Calculated properties

[r²SCAN] Ti8AlSi3 in P422: density = 4.33 g/cm³, energy above competing phases = 48 meV/atom, cohesive energy = 5.17 eV/atom, states at Fermi level = 0.56 per eV per atom
[r2SCAN+rVV10] Rb2ZnSiTe2Se2 in P-421m: energy of formation = -0.88 eV per atom
[r²SCAN] Li2MgO2 in P-3m1: electronic permittivity by r2SCAN = 2.88
[r2SCAN+rVV10] La4LuON4 in C2/m: energy of formation = -2.01 eV per atom
[r²SCAN] V8C7 in P4332: energy of formation = -0.65 eV per atom
[PBE0] cubic pyrochlore yttrium digermanate: volume = 11.0 Å³ per atom [measured: Y2Ge2O7 (P41212): volume = 13.02 Å³/atom (diffraction)]
[r2SCANh] Be8Ge8BiP15 in P1: energy of formation = -0.29 eV per atom
[r²SCAN] TiNiPd2 in Cmcm, neutral V_{Ni}: change of the net moment by a vacancy = 0.00 μB
[r²SCAN] Fe2VAl in Fm-3m, (110) surface, no spin: work function = 4.78 eV
[r2SCAN+rVV10] GeSi2O6 in C2/c: density-of-states mass of the electrons = 0.54 mₑ, density-of-states mass of the holes = 2.79 mₑ, electrons' least distance to the next band, among the states near their edge = 2.03 eV, electron mass in the lightest direction = 0.50 mₑ, electron mass in the heaviest direction = 0.62 mₑ, distance from the electrons' edge to the other spin's = 0.00 eV
[r²SCAN] VMo2Si6 in C222, (201) surface plane: surface energy = 2.09 J/m²
[r²SCAN] BiW2Se3SBr2Cl in C2, (11-3) surface plane (remark: may be polar): surface energy = 0.40 J/m²
[HSE06] calcite-type indium orthoborate: calculated band gap = 4.71 eV [measured: band gap = 5.4 eV (powder)]
[HSEsol] Cu16Be7SnGe8Te32 in P-4: calculated band gap = 0.00 eV
[r²SCAN] ordered CoSe0.5S1.5 in Pm: energy of formation = -0.41 eV per atom
[r²SCAN] HfW4C5 in P63/mmc, (0001) surface plane: work function = 3.68 eV
[r²SCAN] ordered In1.5Al0.5F3 in Immm: calculated band gap = 3.04 eV
[r²SCAN] LiSi2BO6 in I-42d, (103) surface plane (remark: may be polar): surface energy = 1.36 J/m²
[the study of a defect (r2SCAN+rVV10, against HSE06's band edges, with one trapped carrier's self-interaction removed)] Ag2HfI2Cl4 in P2/c, S_{Cl}: defect's formation energy in mid-gap, under the growth that favours it = -0.16 eV
[r²SCAN] Co4Pt in I4/m: density = 12.05 g/cm³, energy above competing phases = 58 meV/atom, cohesive energy = 4.95 eV/atom, states at Fermi level = 0.92 per eV per atom
[r²SCAN] ZrPdZn in P63/mmc: density = 8.76 g/cm³, energy above competing phases = -3 meV/atom, cohesive energy = 4.35 eV/atom, states at Fermi level = 0.64 per eV per atom
[r2SCAN+rVV10] TiGe2F8 in Pc, (010) surface plane: surface energy = 0.39 J/m²
[HSE06] CuInZrSe2S in Cmcm: calculated least direct gap = 0.58 eV, calculated band gap with spin-orbit coupling = 0.57 eV
[r2SCAN+rVV10] Au2ScInO4 in R-3m: energy of formation = -1.82 eV per atom